| compound | symmetry | case | functional | remark | result | experiment |
|---|---|---|---|---|---|---|
| tetragonal TaNbP8 | P4/mmm | - | GGA-PBEsol | - | ΔEf -0.3 eV per atom | - |
| SnHfSiO6 | P1 | - | GGA-PBEsol | - | hole effective mass (harmonic mean over directions) 3.760 m_0 | - |
| tetragonal SrCeCuO4 | I4mm | P = 5 GPa | SevenNet-0 (machine-learned potential) | - | volume 13 Å3/atom | - |
| tetragonal Li4WO4 | I4/m | - | PET-OMAD-S (machine-learned potential) | - | C44 67.81 GPa; Hill-averaged Poisson ratio 0.188; longitudinal sound velocity vl (polycrystalline) 6.248 km s⁻¹; aggregate shear-wave velocity VS 3.873 km s⁻¹; ΘD (elastic) 589.2 K | - |
| rhombohedral InAlSn2O6 | R3 | - | MACE-MPA-0 (machine-learned potential) | without LO-TO splitting | highest phonon wavenumber at q = 0 (without LO–TO splitting) 587 cm-1 | - |
| cubic Ba2ZrTiO6 | Fm-3m | P = 5 GPa | GGA-PBE | doubtful | hole effective mass (harmonic mean over directions) 1.223 m_0 | - |
| Pb2SnTiO6 | P21/c | -1.5% biaxial strain in the (001) plane | GGA-PBEsol | - | unit-cell parameter a 7.923 Å; lattice constant b 5.547 Å; lattice constant c 5.688 Å; mass density 8.994 g/cm³; average nearest-neighbor distance 2.089 Å; minimum first-shell distance around Pb 2.513 Å | - |
| trigonal Al3As2Sb | P3m1 | - | PBE+D3 | - | calculated Eg^dir 0.731 eV | - |
| trigonal TaWSe2Te2 | P3m1 | -1.5% (0001) biaxial strain | PBE+D3(BJ) | - | unit-cell parameter a 3.376 Å; lattice constant c 26.74 Å; mass density 9.788 g/cm³; average nearest-neighbor distance 2.643 Å; minimum first-shell distance around W 2.543 Å; distance from W to its farthest first-shell neighbor 2.713 Å | - |
| Sr4CrO6 | C2/c | - | PBE+U | - | largest atomic spin magnetic moment 2.100 μB | - |
| orthorhombic WTi | Imma | - | PET-OMat-S (machine-learned potential) | - | volume 16 Å3/atom | - |
| GeO2 | C2221 | - | SevenNet-0+D3(BJ) (machine-learned potential) | - | volume 16 Å3/atom | GeO2 (P42/mnm): volume = 9.26 Å³/atom (diffraction) |
| monoclinic AuScI4 | C2/m | P = 3 GPa | PBE+D3(BJ) | - | calculated energy gap 0.1 eV | - |
| MnS | Fm-3m | - | DFT-LDA | not the ground state; without LO-TO splitting | highest phonon wavenumber at q = 0 (without LO–TO splitting) 282 cm-1 | MnS (rock salt, Fm-3m): highest zone-centre phonon = 185 cm⁻¹ (infrared reflectance) |
| MnIn2O4 | Fd-3m | -0.75% biaxial strain in the (001) plane | PBE+U | - | calculated energy gap 1.0 eV | - |
| ZrO2 | P42/nmc | -1.2% uniaxial strain along [001] | GGA-PBEsol | - | E_strain 1.737 meV atom⁻¹; uniaxial stress σ (positive in tension) -3.791 GPa | - |
| tetragonal CoPtSn4 | P4/mmm | - | RPBE | - | ΔEf -0.1 eV per atom | - |
| trigonal Ga3AlN4 | P3m1 | +2% [0001] uniaxial strain | r2SCAN meta-GGA | - | calculated energy gap 2.5 eV | Ga3AlN4 (alloy, P63mc): band gap = 3.95 eV (film, 106 nm, 300 K, spectroscopic ellipsometry) |
| HfZrSn2S8 | - | ultrathin sheet | r2SCAN meta-GGA | - | calculated Eg^dir 1.905 eV | - |
| tetragonal CdZrO2Br2 | P4mm | - | HSE06@PBE | - | calculated Eg^dir 3.026 eV | - |
| monoclinic TaNb2P3 | Cm | -4.5% [010] uniaxial strain | GGA-PBEsol | - | unit-cell parameter a 11.94 Å; lattice constant b 3.167 Å; lattice constant c 10.11 Å; mass density 8.325 g/cm³; average nearest-neighbor distance 2.499 Å; minimum first-shell distance around Nb 2.494 Å | - |
| GaAlP2 | P3m1 | P3m1 order with 50% unlike pairs | RPBE | - | volume 22 Å3/atom | - |
| orthorhombic TiNbRh4Al2 | Pmm2 | at the lattice parameters of TiNbCo4Al2 | GGA-PBE | - | calculated energy gap 0.0 eV | - |
| CoPt | R-3m | - | GGA-PBE | - | density of states N(E) averaged over approximately EF ± 0.2 eV 0.989 states/eV per atom; ⟨vF⟩ 4.127 10⁵ m/s; spin polarization near EF -62.84 %; largest atomic spin magnetic moment 1.869 μB | CoPt (P4/mmm): ordered moment = 1.7 μB (powder, for Co, neutron diffraction) |
| monoclinic In2GaYN4 | Pm | P = 3 GPa | r2SCAN meta-GGA | - | conduction-band effective mass 0.15 m_0 | - |
| HgZnSTe | P3m1 | - | Stillinger-Weber (force field) | - | VRH shear modulus G 22.02 GPa; Young's modulus E in the Hill approximation 60.15 GPa; C11 109.8 GPa; C12 65.82 GPa; C13 56.03 GPa; C33 100.6 GPa | - |
| hexagonal TaN | P63/mmc | -3% (0001) biaxial strain | optB88-vdW | without LO-TO splitting | highest phonon wavenumber at q = 0 (without LO–TO splitting) 582 cm-1 | - |
| orthorhombic BaSrZr2O6 | Amm2 | - | RPBE | - | volume 15 Å3/atom | - |
| Y2PCl3 | P4/mmm | - | GGA-PBEsol | - | density of states N(E) averaged over approximately EF ± 0.2 eV 0.256 states/eV per atom | - |
| tetragonal Zr2HfO6 | I4/mmm | P = 1.5 GPa | r2SCAN meta-GGA | - | relative volume variation -0.558 % | - |
| rhombohedral BaAg2Ga | R-3m | - | GGA-PBE | doubtful: it includes the strain energy of another functional's geometry | ΔEf -0.2 eV per atom | - |
| orthorhombic Zr2NbC3 | Immm | at the lattice parameters of Ta2NbC3 | GGA-PBE | - | density of states N(E) averaged over approximately EF ± 0.2 eV 0.260 states/eV per atom | - |